{"compound": "manganese telluride", "space_group": "Fm-3m", "method": "PBEsol", "lattice constant a [Å]": 5.589, "density [g/cm³]": 6.946, "mean distance to the nearest neighbour [Å]": 2.794, "measured": "MnTe (α, NiAs type, P63/mmc): density = 6.14 g/cm³ (from older lattice constants, X-ray lattice constants)"}
{"compound": "In2Al4N5Sb", "space_group": "P3m1", "system": "biaxial ε_∥ = -2%, (0001) plane", "method": "rev-vdW-DF2", "lattice constant a [Å]": 3.142, "lattice constant c [Å]": 19.81, "density [g/cm³]": 5.191, "mean distance to the nearest neighbour [Å]": 2.017, "shortest distance from Sb to its first shell of neighbours [Å]": 2.755, "longest distance from Sb to its first shell of neighbours [Å]": 2.755}
{"compound": "CrV3O6F2", "space_group": "Amm2", "method": "PBE+U", "lattice constant a [Å]": 12.01, "lattice constant b [Å]": 6.412, "lattice constant c [Å]": 6.880}
{"compound": "GeBiSbSe4", "space_group": "I-4m2", "system": "at 2 GPa", "method": "PBEsol", "lattice constant a [Å]": 5.649, "lattice constant c [Å]": 11.13, "density [g/cm³]": 6.725, "mean distance to the nearest neighbour [Å]": 2.766, "shortest distance from Sb to its first shell of neighbours [Å]": 2.826, "longest distance from Sb to its first shell of neighbours [Å]": 2.839}
{"compound": "W4S5Se3", "space_group": "P3m1", "system": "-3% biaxial strain in the (0001) plane", "method": "PBE+D3(BJ)", "lattice constant a [Å]": 3.104, "lattice constant c [Å]": 25.03, "density [g/cm³]": 9.003, "mean distance to the nearest neighbour [Å]": 2.424, "shortest distance from W to its first shell of neighbours [Å]": 2.391, "longest distance from W to its first shell of neighbours [Å]": 2.516}
{"compound": "zirconium disulfide", "space_group": "P21/c", "system": "biaxial ε_∥ = +2.4%, (001) plane", "method": "PBEsol", "lattice constant a [Å]": 6.189, "lattice constant b [Å]": 6.498, "lattice constant c [Å]": 6.175, "density [g/cm³]": 4.225, "mean distance to the nearest neighbour [Å]": 2.551, "shortest distance from Zr to its first shell of neighbours [Å]": 2.525, "measured": "unstrained ZrS2 (C6 (CdI2 type), P-3m1): density = 3.87 g/cm³ (298 K)"}
{"compound": "Na2MnZnSb2", "space_group": "P-4m2", "system": "biaxial ε_∥ = +3%, (001) plane", "method": "PBE", "lattice constant a [Å]": 4.550, "lattice constant c [Å]": 7.375, "density [g/cm³]": 4.457, "mean distance to the nearest neighbour [Å]": 2.942, "shortest distance from Sb to its first shell of neighbours [Å]": 2.791, "longest distance from Sb to its first shell of neighbours [Å]": 2.791}
{"compound": "V3Al9Sn", "space_group": "P63/mmc", "method": "PBE", "lattice constant a [Å]": 7.785, "lattice constant c [Å]": 8.261}
{"compound": "Ti2NbCN2", "space_group": "P3m1", "method": "PBEsol", "lattice constant a [Å]": 3.037, "lattice constant c [Å]": 7.442, "density [g/cm³]": 6.385, "mean distance to the nearest neighbour [Å]": 2.125}
{"compound": "cubic LAO", "space_group": "Pm-3m", "method": "PBE", "lattice constant a [Å]": 3.811, "density [g/cm³]": 6.418, "mean distance to the nearest neighbour [Å]": 2.063, "shortest distance from Al to another atom [Å]": 1.905, "measured": "a = 3.818 Å (ideal cubic perovskite); LaAlO3 (rhombohedral perovskite, R-3c): density = 6.51 g/cm³"}
{"compound": "VNbSe4", "space_group": "P-6m2", "system": "biaxial ε_∥ = -0.8%, (0001) plane", "method": "PBE+D3(BJ)", "lattice constant a [Å]": 3.337, "lattice constant c [Å]": 12.42, "density [g/cm³]": 6.375, "mean distance to the nearest neighbour [Å]": 2.534, "shortest distance from Nb to its first shell of neighbours [Å]": 2.576, "longest distance from Nb to its first shell of neighbours [Å]": 2.576}
{"compound": "Ga3AlO6", "space_group": "Cm", "system": "ε_[010] = -3.6%, uniaxial", "method": "PBE", "lattice constant a [Å]": 12.62, "lattice constant b [Å]": 2.946, "lattice constant c [Å]": 5.820, "density [g/cm³]": 5.234, "mean distance to the nearest neighbour [Å]": 1.844, "shortest distance from Al to its first shell of neighbours [Å]": 1.779}
{"compound": "AuCu5Sn4Bi2", "space_group": "Cm", "method": "r2SCAN", "lattice constant a [Å]": 22.36, "lattice constant b [Å]": 4.247, "lattice constant c [Å]": 5.140, "density [g/cm³]": 9.578, "mean distance to the nearest neighbour [Å]": 2.643, "β of the conventional cell [°]": 90.37}
{"compound": "MnPd2", "space_group": "Pnma", "system": "biaxial ε_∥ = -2%, (001) plane", "method": "PBEsol", "lattice constant a [Å]": 5.290, "lattice constant b [Å]": 3.851, "lattice constant c [Å]": 8.179, "density [g/cm³]": 10.67, "mean distance to the nearest neighbour [Å]": 2.631, "shortest distance from Mn to its first shell of neighbours [Å]": 2.627}
{"compound": "WMoO6", "space_group": "P4/n", "method": "PBEsol", "lattice constant a [Å]": 5.186, "lattice constant c [Å]": 7.991, "density [g/cm³]": 5.807, "mean distance to the nearest neighbour [Å]": 1.805, "shortest distance from O to its first shell of neighbours [Å]": 1.712, "longest distance from O to its first shell of neighbours [Å]": 1.898}
{"compound": "FeNbS4", "space_group": "P-6m2", "method": "rVV10", "lattice constant a [Å]": 3.303, "lattice constant c [Å]": 11.70, "density [g/cm³]": 4.160, "mean distance to the nearest neighbour [Å]": 2.406}
{"compound": "ZrTa3Nb4N8", "space_group": "P3m1", "system": "biaxial ε_∥ = +1%, (0001) plane", "method": "r2SCAN", "lattice constant a [Å]": 3.014, "lattice constant c [Å]": 22.29, "density [g/cm³]": 10.59, "mean distance to the nearest neighbour [Å]": 2.216, "shortest distance from Nb to its first shell of neighbours [Å]": 2.187, "longest distance from Nb to its first shell of neighbours [Å]": 2.242}
{"compound": "Zr3AlN", "space_group": "Cmcm", "method": "PBE", "lattice constant a [Å]": 3.368, "lattice constant b [Å]": 11.57, "lattice constant c [Å]": 9.010, "density [g/cm³]": 5.954, "mean distance to the nearest neighbour [Å]": 2.398, "measured": "a = 3.369, b = 11.498, c = 8.982 Å (single crystal, single-crystal X-ray diffraction, on the paper's own axes)"}
{"compound": "Ba8As4OH2", "space_group": "I4/mmm", "system": "ε_[001] = -0.5%, uniaxial", "method": "PBEsol", "lattice constant a [Å]": 5.016, "lattice constant c [Å]": 35.33, "density [g/cm³]": 5.292, "mean distance to the nearest neighbour [Å]": 2.792, "shortest distance from Ba to its first shell of neighbours [Å]": 2.508, "longest distance from Ba to its first shell of neighbours [Å]": 3.947}
{"compound": "zinc germanium nitride", "space_group": "R3m", "system": "under an applied pressure of 12 GPa", "method": "PBEsol", "lattice constant a [Å]": 3.121, "lattice constant c [Å]": 15.44, "density [g/cm³]": 6.351, "mean distance to the nearest neighbour [Å]": 1.850, "shortest distance from Zn to its first shell of neighbours [Å]": 1.918, "longest distance from Zn to its first shell of neighbours [Å]": 2.012}
{"compound": "scandium oxysulfide", "space_group": "P63/mmc", "system": "ε_[1-100] = +1%, uniaxial", "method": "PBEsol", "lattice constant a [Å]": 3.532, "lattice constant c [Å]": 12.43, "density [g/cm³]": 3.834, "mean distance to the nearest neighbour [Å]": 2.213, "shortest distance from Sc to its first shell of neighbours [Å]": 2.093, "longest distance from Sc to its first shell of neighbours [Å]": 2.145, "measured": "unstrained Sc2O2S (P63/mmc): a = 3.52, c = 12.519 Å"}
{"compound": "InGa3Se4", "space_group": "Cm", "system": "ε_[100] = +2.25%, uniaxial", "method": "PBE+D3(BJ)", "lattice constant a [Å]": 16.63, "lattice constant b [Å]": 3.829, "lattice constant c [Å]": 6.646, "density [g/cm³]": 5.077, "mean distance to the nearest neighbour [Å]": 2.499, "shortest distance from In to its first shell of neighbours [Å]": 2.594}
{"compound": "Ag2Ni3Sn2", "space_group": "C2/m", "system": "-0.75% uniaxial strain along [010]", "method": "PBE", "lattice constant a [Å]": 12.05, "lattice constant b [Å]": 4.026, "lattice constant c [Å]": 5.411, "density [g/cm³]": 8.480, "mean distance to the nearest neighbour [Å]": 2.598, "shortest distance from Ag to its first shell of neighbours [Å]": 2.661}
{"compound": "GeSb2Te4", "space_group": "R-3m", "system": "-2.4% biaxial strain in the (0001) plane", "method": "PBEsol", "lattice constant a [Å]": 4.143, "lattice constant c [Å]": 40.07, "density [g/cm³]": 6.914, "mean distance to the nearest neighbour [Å]": 2.964, "shortest distance from Sb to its first shell of neighbours [Å]": 3.008, "longest distance from Sb to its first shell of neighbours [Å]": 3.137, "measured": "unstrained GeSb2Te4 (stable, layered, R-3m): density = 6.467 g/cm³ (calculated from lattice parameters); unstrained GeSb2Te4 (trigonal, R-3m): a = 4.25, c = 41 Å"}
{"compound": "YCr5Fe7", "space_group": "Imm2", "system": "+1% biaxial strain in the (001) plane", "method": "PBEsol", "lattice constant a [Å]": 4.702, "lattice constant b [Å]": 8.188, "lattice constant c [Å]": 8.115, "density [g/cm³]": 7.865, "mean distance to the nearest neighbour [Å]": 2.336, "shortest distance from Cr to its first shell of neighbours [Å]": 2.157}
{"compound": "Sr2CdFeO4", "space_group": "I4/mmm", "method": "PBEsol", "lattice constant a [Å]": 5.807, "lattice constant c [Å]": 6.698, "density [g/cm³]": 5.991, "mean distance to the nearest neighbour [Å]": 2.114, "shortest distance from Cd to its first shell of neighbours [Å]": 2.233, "longest distance from Cd to its first shell of neighbours [Å]": 2.233}
{"compound": "PdReSe4", "space_group": "P3m1", "system": "under an applied pressure of 1.5 GPa", "method": "rev-vdW-DF2", "lattice constant a [Å]": 3.561, "lattice constant c [Å]": 11.14, "density [g/cm³]": 8.260, "mean distance to the nearest neighbour [Å]": 2.521, "mean distance from the Pd site to its 6 nearest neighbours [Å]": 2.496}
{"compound": "ZrTaNb4N6", "space_group": "P3m1", "system": "under an applied pressure of 10 GPa", "method": "PBE", "lattice constant a [Å]": 3.117, "lattice constant c [Å]": 15.20, "density [g/cm³]": 9.453, "mean distance to the nearest neighbour [Å]": 2.189, "shortest distance from Zr to its first shell of neighbours [Å]": 2.242, "longest distance from Zr to its first shell of neighbours [Å]": 2.264}
{"compound": "Na3H6TaO7", "space_group": "R3", "system": "biaxial ε_∥ = +1.6%, (0001) plane", "method": "PBE", "lattice constant a [Å]": 8.890, "lattice constant c [Å]": 7.886, "density [g/cm³]": 3.397, "mean distance to the nearest neighbour [Å]": 1.468, "shortest distance from Na to its first shell of neighbours [Å]": 2.357, "longest distance from Na to its first shell of neighbours [Å]": 2.579}
{"compound": "cubic tin(II) telluride", "method": "PBEsol", "lattice constant a [Å]": 6.275, "density [g/cm³]": 6.622, "mean distance to the nearest neighbour [Å]": 3.137, "measured": "a = 6.315 Å (B1), density = 6.45 g/cm³ (cubic)"}
{"compound": "hexagonal potassium antimonide", "system": "biaxial ε_∥ = -1%, (0001) plane", "method": "PBEsol", "lattice constant a [Å]": 5.960, "lattice constant c [Å]": 10.71, "density [g/cm³]": 2.408, "mean distance to the nearest neighbour [Å]": 3.500, "shortest distance from Sb to its first shell of neighbours [Å]": 3.441, "longest distance from Sb to its first shell of neighbours [Å]": 3.883, "measured": "unstrained K3Sb (hexagonal, P63/mmc): density = 2.35 g/cm³ (calculated density); unstrained K3Sb (α, P63/mmc): a = 6.03, c = 10.69 Å"}
{"compound": "HfZrTiN3", "space_group": "Imm2", "method": "PBE", "lattice constant a [Å]": 3.166, "lattice constant b [Å]": 4.480, "lattice constant c [Å]": 9.500, "density [g/cm³]": 8.863, "mean distance to the nearest neighbour [Å]": 2.211, "shortest distance from Ti to its first shell of neighbours [Å]": 2.205}